First-principles data

orthorhombic Co2Fe5Pd (Imm2, #44) was studied in SevenNet-0 (machine-learned potential) (remark: without LO-TO splitting), where its maximum zone-center phonon frequency (no LO-TO splitting) equals 357 1/cm.

Mg4La4CdAg3In4 (P-43m) was studied in HSE06 (remark: without LO-TO splitting), where its maximum zone-center phonon frequency (no LO-TO splitting) equals 189 1/cm.

Within PBEsol, hexagonal tantalum diboride (+3.6% uniaxial deformation along [11-20], cell otherwise fixed) (remark: without LO-TO splitting) is found to have a maximum zone-center phonon frequency (no LO-TO splitting) of 787 1/cm.

tetragonal HfRh4Ag2Si (P4/mmm, #123) was studied in HSE06 (remark: without LO-TO splitting), where its maximum zone-center phonon frequency (no LO-TO splitting) equals 262 1/cm.

Within MACE-MPA-0 (machine-learned potential), tetragonal Al5N4P (I-4m2, #119) (remark: without LO-TO splitting) is found to have a maximum zone-center phonon frequency (no LO-TO splitting) of 753 1/cm.

Within PET-OMat-S (machine-learned potential), Be8Ta3Ti (Fmmm) (remark: without LO-TO splitting) is found to have a maximum zone-center phonon frequency (no LO-TO splitting) of 710 1/cm.

cubic NiInSn (F-43m, #216) was studied in PET-OMat-S (machine-learned potential) (remark: without LO-TO splitting), where its maximum zone-center phonon frequency (no LO-TO splitting) equals 164 1/cm.

Within PET-OMat-S (machine-learned potential), orthorhombic ordered AlP0.625As0.375 (Amm2, #38) (remark: without LO-TO splitting) is found to have a maximum zone-center phonon frequency (no LO-TO splitting) of 444 1/cm.

Within rVV10, Ge6H16O4P2 (P-1) (remark: without LO-TO splitting) is found to have a maximum zone-center phonon frequency (no LO-TO splitting) of 3135 1/cm.

rhombohedral CdSrPBr (R3m, #160) was studied in PBEsol (remark: without LO-TO splitting), where its maximum zone-center phonon frequency (no LO-TO splitting) equals 270 1/cm.

tetragonal carbon dioxide (CO2) (P42/mnm, #136) (under an applied pressure of 4 GPa) was studied in LDA (remark: without LO-TO splitting), where its maximum zone-center phonon frequency (no LO-TO splitting) equals 2396 1/cm. Measurements on CO2 (alpha-CO2 (cubic), Pa-3) find a highest zone-centre phonon of 2344 cm⁻¹ (film, 65 K, infrared transmission spectroscopy).

Within PBEsol, tetragonal SrPbCr2O8 (I-4m2, #119) (remark: without LO-TO splitting) is found to have a maximum zone-center phonon frequency (no LO-TO splitting) of 897 1/cm.

Within MACE-MPA-0 (machine-learned potential), Ta4RhSn (I422) (remark: without LO-TO splitting) is found to have a maximum zone-center phonon frequency (no LO-TO splitting) of 284 1/cm.

Within r2SCAN, tetragonal BaPtSi3 (I4mm, #107) (remark: without LO-TO splitting) is found to have a maximum zone-center phonon frequency (no LO-TO splitting) of 349 1/cm.

rhombohedral Cu2AlGaO4 (R-3m, #166) was studied in MACE-MPA-0+D3(BJ) (machine-learned potential) (remark: without LO-TO splitting), where its maximum zone-center phonon frequency (no LO-TO splitting) equals 747 1/cm.

rhombohedral Mg2AlTaO6 (R3, #146) was studied in MACE-MPA-0 (machine-learned potential) (remark: without LO-TO splitting), where its maximum zone-center phonon frequency (no LO-TO splitting) equals 788 1/cm.

Within PET-OMat-S (machine-learned potential), Mn5Fe2Pd7 (P4/mmm) (remark: not the ground state; without LO-TO splitting) is found to have a maximum zone-center phonon frequency (no LO-TO splitting) of 225 1/cm.

Within r2SCAN, LuAgOSe (P4/nmm) (remark: without LO-TO splitting) is found to have a maximum zone-center phonon frequency (no LO-TO splitting) of 534 1/cm.

Sc2GaAlN4 (I-4) (+3% uniaxial strain along [110]) was studied in r2SCAN (remark: without LO-TO splitting), where its maximum zone-center phonon frequency (no LO-TO splitting) equals 649 1/cm.

Within MACE-MPA-0 (machine-learned potential), monoclinic Sn2P3O10 (Cm, #8) (remark: doubtful: it relaxed to a cell whose proportions differ from the given one's by over 8%; without LO-TO splitting) is found to have a maximum zone-center phonon frequency (no LO-TO splitting) of 1114 1/cm.

Within HSE06, tetragonal HfTaMo2Ge2 (P4mm, #99) (remark: without LO-TO splitting) is found to have a maximum zone-center phonon frequency (no LO-TO splitting) of 277 1/cm.

C2N4O4S3 (C2/c) was studied in PET-OMAD-S+D3(BJ) (machine-learned potential) (remark: without LO-TO splitting), where its maximum zone-center phonon frequency (no LO-TO splitting) equals 1555 1/cm.

Within MACE-MPA-0 (machine-learned potential), tetragonal Ti4N2O5 (I4cm, #108) (remark: without LO-TO splitting) is found to have a maximum zone-center phonon frequency (no LO-TO splitting) of 666 1/cm.

Within PET-MAD-S 1.6 (machine-learned potential), orthorhombic In5GaN4Sb2 (Pmm2, #25) (remark: without LO-TO splitting) is found to have a maximum zone-center phonon frequency (no LO-TO splitting) of 627 1/cm.

Within PBEsol, tetragonal SrAu3Sn (P4/nmm, #129) (remark: without LO-TO splitting) is found to have a maximum zone-center phonon frequency (no LO-TO splitting) of 212 1/cm.

hexagonal SrSc2HfO6 (P-6m2, #187) was studied in PET-OMat-S (machine-learned potential) (remark: without LO-TO splitting), where its maximum zone-center phonon frequency (no LO-TO splitting) equals 674 1/cm.

Within GFN1-xTB (tight binding), a sheet of TiS2 (+3% biaxial strain in its plane) (remark: without LO-TO splitting) is found to have a maximum zone-center phonon frequency (no LO-TO splitting) of 287 1/cm.

LiTiRhSn (F-43m) was studied in HSE06 (remark: without LO-TO splitting), where its maximum zone-center phonon frequency (no LO-TO splitting) equals 424 1/cm.

Within PET-OMat-S (machine-learned potential), Rb2NiH4 (I4/mmm) (remark: without LO-TO splitting) is found to have a maximum zone-center phonon frequency (no LO-TO splitting) of 1774 1/cm.

Within PET-OMat-S (machine-learned potential), rhombohedral Mn4Co8Pb3Si (R-3m, #166) (remark: without LO-TO splitting) is found to have a maximum zone-center phonon frequency (no LO-TO splitting) of 358 1/cm.

rhombohedral magnesium scandium sulfide (MgSc2S4) (R-3m, #166) was studied in PET-OMat-S+D3(BJ) (machine-learned potential) (remark: without LO-TO splitting), where its maximum zone-center phonon frequency (no LO-TO splitting) equals 470 1/cm.

C13H9BrN2O2Se (P21/c) was studied in rVV10 (remark: without LO-TO splitting), where its maximum zone-center phonon frequency (no LO-TO splitting) equals 3137 1/cm.